ordered GaSb0.75As0.25 (#156) | SCAN | near-Fermi-level density of states (DOS, window half-width ≈ 0.2 eV) 0.030 states/eV per atom
TiSiO4 (#65) | GGA-PBEsol (remark: doubtful) | static dielectric constant κ 103 [observed: Ti0.5Si0.5O2 (alloy): static permittivity 23 (sol-gel film calcined at 600 C, 0.5 kHz to 13 MHz, approximate)]
InGaSeTe (#160) | PET-OMAD-S+D3(BJ) (machine-learned potential) | volume per atom 27 Å3/atom
WMoS2Se2 (#187), at a pressure of 4 GPa | optB88-vdW | volume per atom 19 Å3/atom
Na2ZnBr4 (#62), -2.25% equibiaxial strain in (001) | r²SCAN | lattice parameter a 14.15 Å | b-axis length 8.263 Å | cell parameter along the c axis 6.847 Å | volumetric mass density 3.574 g/cc | mean nearest-neighbour (NN) spacing 2.552 Å | shortest bond length from Na to its first coordination sphere 2.893 Å [observed: Na2ZnBr4 (Pnma): a = 14.463, b = 8.53, c = 6.766 Å (diffraction, on the paper's own axes)]
CrCoBr4 (#65), at a pressure of 2 GPa | GGA-PBEsol | DOS spin polarization near EF 99.95 % | largest single-site spin moment (m_max) 3.021 μB
orthorhombic LaYO3 (Pnma) | GGA-PBE | CBM effective mass 2.26 m_e
MnTe (#225), +1.5% equibiaxial strain in (111), other strain components zero | GGA-PBEsol (remark: not the ground state) | mean nearest-neighbour (NN) spacing 2.823 Å | shortest bond length from Te to its first coordination sphere 2.823 Å | first-shell Te bond distance (max.) 2.823 Å
In2Ga4Se3S3, two-dimensional crystal, uniaxial strain of +6% parallel to the shortest primitive vector, no Poisson relaxation | HSE06@PBE | calculated direct band gap 2.293 eV
GeSi2N4 (#6), ε_[001] = -3%, uniaxial | GGA-PBE (remark: doubtful) | E(ε) − E(0) 8.303 meV/atom
Fe3Co3AsP2 (Pm) | MACE-MPA-0 (machine-learned potential) (remark: without LO-TO splitting) | ω_max(Γ) 400 cm^-1
alpha-Zn3P2, +2% equibiaxial strain in (001) | PET-OMat-S+D3(BJ) (machine-learned potential) | E(ε) − E(0) 4.496 meV/atom | average in-plane stress (σxx + σyy)/2 (tensile > 0) 1.934 GPa